Simulation summary

Compound; Space group; Case; Method; Remark; Result; experimental value
triclinic Br4 Ca1 Cl2 Li2 Mg1; #1; uniaxial strain ε = +2% along [010]; DFT (r2SCAN); -; mean atomic volume 25.0 Å3/atom; -
tetragonal Au1 Sn2; #140; -; PET-OMAD-S (machine-learned potential); -; mean atomic volume 23.0 Å3/atom; Au1 Sn2 (Pbca): volume = 23.72 Å³/atom (diffraction)
tetragonal germania; #141; -; PET-OMat-S (machine-learned potential); without LO-TO splitting; maximum zone-center phonon frequency (no LO-TO splitting) 770 1/cm; GeO2 (rutile-type, P42/mnm): highest zone-centre phonon = 873 cm⁻¹ (300 K, micro-Raman spectroscopy)
rhombohedral boron monoselenide; #166; (0001) in-plane biaxial strain of -1%; HSE06+D3(BJ); -; calculated VBM–CBM gap 2.76 eV; -
SrPbN2; I-42d; -; DFT (r2SCAN); without LO-TO splitting; maximum zone-center phonon frequency (no LO-TO splitting) 556 1/cm; -
tetragonal Os2 P2 Y1; #139; -; optB88-vdW; -; enthalpy of formation -0.73 eV per atom; -
YGaCO; R-3m; -4.5% uniaxial strain along [1-100]; DFT (r2SCAN); -; mean atomic volume 13.3 Å3/atom; -
tetragonal Ir1 Ta1; #141; -; HISS; -; "elastic constant C13 224.2 GPa; elastic constant C33 449.6 GPa; elastic constant C44 130.3 GPa; polycrystalline Poisson's ratio ν (Hill average) 0.344; v_L (polycrystal) 4.860 km s⁻¹; isotropic aggregate V_S 2.368 km s⁻¹"; -
Y2ZnAl; Fm-3m; -; DFT-LDA; -; mean atomic volume 21.7 Å3/atom; -
monoclinic B1 Cu1 Se2; #12; -; PET-OMat-S (machine-learned potential); -; "G_Hill 16.17 GPa; polycrystalline Young's modulus (Hill) 41.09 GPa; polycrystalline Poisson's ratio ν (Hill average) 0.271; v_L (polycrystal) 3.187 km s⁻¹; isotropic aggregate V_S 1.786 km s⁻¹; θ_D^el 221.7 K"; -
tetragonal Mo1 Si8 V1 W2; #123; -; BEEF-vdW; -; enthalpy of formation -0.38 eV per atom; -
tetragonal In1 Sn2 Y1; #123; -; DFT (r2SCAN); without LO-TO splitting; maximum zone-center phonon frequency (no LO-TO splitting) 156 1/cm; -
magnesite (magnesium carbonate); #167; at a pressure of 15 GPa; DFT (PBEsol); without LO-TO splitting; maximum zone-center phonon frequency (no LO-TO splitting) 1513 1/cm; MgCO3 (R-3c) at ambient pressure: highest zone-centre phonon = 1446 cm⁻¹ (single crystal, Raman)
CdZn2Te3; Cc; -; DFT (PBEsol); -; "direction-averaged hole mass m_h (harmonic mean) 0.169 m₀; G_Hill 20.11 GPa; polycrystalline Young's modulus (Hill) 52.81 GPa; polycrystalline Poisson's ratio ν (Hill average) 0.313; v_L (polycrystal) 3.566 km s⁻¹"; -
monoclinic As1 Sb5 Y3 Zr3; #8; -; DFT (r2SCAN); -; mean atomic volume 26.3 Å3/atom; -
tetragonal Ag1 In2 P1 Se2; #119; -; WC; -; enthalpy of formation -0.31 eV per atom; -